Computed values

According to LAK, a nitrogen atom occupying a carbon lattice site (next to 6 Zr) in ordered Hf₀.₆Zr₀.₄C (R3̄m, No. 166) (20% N) has a DOS near E_F (about ±0.4 eV) of 0.139 states/eV per atom.

According to PBE, BaHfZn₂ (P4/mmm, No. 123) has a lattice constant a of 3.503 Å, a lattice constant c of 7.784 Å, a mass density of 7.764 g/cm³, an avg. NN distance r_NN of 3.019 Å and a min. internuclear distance of 2.863 Å.

According to PBEsol, IrPtO₄ (Cmmm, No. 65) has a DOS near E_F (about ±0.4 eV) of 0.545 states/eV per atom.

According to SevenNet-l3i5 (machine-learned potential), SnSi₅C₃Ge₃ (P3m1, No. 156) has a bulk modulus B_0 of 102 GPa.

According to PBEsol, the (101̄0) face of Ga₃AlIn₂N₆ (P31m, No. 157) (9.9 Å film) has a calculated E_gap of 1.2 eV.

At the PBE level, the (001) surface of B20 RuGe (P213) (9.6 Å film) shows a WF of 4.6 eV.

At the rev-vdW-DF2 level, the (100) face of ordered TlAl₀.₅In₀.₅Se₂ (I4̄2m, No. 121) (8.0 Å film) (remark: doubtful: it includes the strain energy of another functional's geometry) shows a γ_surf of 0.3 J m-2.

At the HSE06 level, SiSe₂ (Ibam, No. 72) shows a calculated largest spacing between adjacent energy levels near the Fermi level of 2.390 eV and a calculated HOMO-LUMO gap of 2.390 eV. Experimentally, SiSe2 (phase not stated) has a band gap of 2.4 eV.

At the MACE-MPA-0 (machine-learned potential) level, a neutral germanium vacancy defect (site 1 of 4) in SnSi₄CGe₄ (Cm, No. 8) (30-atom cell, from the pure elements) shows a formation energy of 0.6 eV.

According to revPBE, a neutral zirconium vacancy defect in ordered Hf₀.₅Zr₀.₅C (P4/mmm, No. 123) (32-atom cell) has a DOS near E_F (about ±0.4 eV) of 0.254 states/eV per atom.

According to r2SCAN, the (112̄0) face of In₂GaP₃ (P3m1, No. 156) (4.1 Å film) has an EA of 3.6 eV.

At the PBEsol level, the (010) face of ordered Hf₀.₅Ti₀.₅Si (Pmc2₁, No. 26) (10.2 Å film) shows a WF of 4.0 eV.

According to TPSS, Y2SiGeO7 (Cm) has a m_h* (harmonic average over directions) of 2.895 m0.

According to MACE-MPA-0 (machine-learned potential), the (112̄0) face of TiAl (P6̄m2, No. 187) (10.0 Å film) has a γ_surf of 1.6 J m-2.

According to PBEsol, In₂GaAs₃ (Cc, No. 9) has a V/N of 26 Å³/atom.

According to PBEsol, a neutral silicon vacancy defect (site 2 of 2) in ordered Hf₀.₅Zr₀.₅SiO₄ (I4̄m2, No. 119) (36-atom cell, from the pure elements) (remark: doubtful: it includes the strain energy of another functional's geometry) has a formation energy of 15.3 eV.

According to rev-vdW-DF2, a chromium atom occupying a tungsten lattice site (site 1 of 3) in ordered W₀.₇₅Mo₀.₂₅Se₁.₅Te₀.₅ (P3m1, No. 156) (1 in 9) (remark: doubtful) has a calculated largest spacing between adjacent energy levels near the Fermi level of 0.416 eV and a calculated HOMO-LUMO gap of 0.416 eV.

At the PBE+D3(BJ) level, zincblende GaSb (F4̄3m, No. 216) shows a V/N of 29 Å³/atom.

According to PBE, the (100) face of RbAuO₂ (Cmcm, No. 63) (9.4 Å film) has an IP of 3.5 eV.

According to HSE06@PBE, the (010) surface of YInB2N4 (Cm) (5.8 Å film) has an IP of 5.2 eV.

According to PBE, ordered Na₀.₅Li₀.₅Pt₂ (F4̄3m, No. 216) (remark: doubtful) has a DOS near E_F (about ±0.4 eV) of 0.408 states/eV per atom.

According to PBE+rVV10L, the (110) surface of rock-salt NaCl (Fm-3m) (6.0 Å film) has an EA of 2.2 eV. Measurements on NaCl (Fm-3m) find an electron affinity of 0.5 eV.

At the PBE level, a vanadium atom occupying a hafnium lattice site in SrPbHf₂O₆ (I4̄2m, No. 121) (1 in 8) shows a calculated largest spacing between adjacent energy levels near the Fermi level of 1.717 eV and a calculated HOMO-LUMO gap of 0.000 eV.

According to PBEsol, a neutral cadmium vacancy defect (site 4 of 4) in MgCd₄ZnSe₆ (Cm, No. 8) (36-atom cell) (remark: doubtful) has a total spin magnetic moment of the cell of 0.257 Bohr magnetons and a largest local spin magnetic moment μ_spin of 0.046 Bohr magnetons.

According to LDA, Ta₂NiS₅ (Cmcm, No. 63) has a calculated E_gap of 0.0 eV. In experiments on Ta2NiS5 (Cmcm), the band gap is 0.3 eV (single crystal, 15 K, electronic Raman scattering).

According to LDA, a boron atom occupying a germanium lattice site (next to 4 Ge) in ordered Sn₀.₂₅Ge₀.₇₅ (Pmn2₁, No. 31) (4.17% B) has a DOS near E_F (about ±0.4 eV) of 0.104 states/eV per atom.

At the PBE+D3(BJ) level, a sheet of NbSe2 (P63/mmc) (4 layers) shows a cleavage energy E_cl of 0.7 J m-2.

At the LDA level, a neutral Sb interstitial in MnSb2Se4 (P-1) (28-atom cell, from the pure elements) (remark: not the ground state; doubtful: it includes the strain energy of another functional's geometry) shows a formation energy of 0.9 eV.

According to r2SCAN, the (010) face of Cu₂PdSn (P2₁/m, No. 11) (6.6 Å film) has a DOS near E_F (about ±0.2 eV) of 0.461 states/eV per atom.

At the HSE06 level, a (001) slab of CaBr₂ (about 11 Å thick, with Sr for the outermost Ca) shows an EA of 1.7 eV.

At the PBE level, Nb₃CN₂ (P6̄m2, No. 187) shows a DOS near E_F (about ±0.4 eV) of 0.398 states/eV per atom.

According to PBEsol, the (110) surface of CoPtAuCu (Pmm2) (6.7 Å film) (remark: doubtful: it includes the strain energy of another functional's geometry) has a γ_surf of 2.0 J m-2.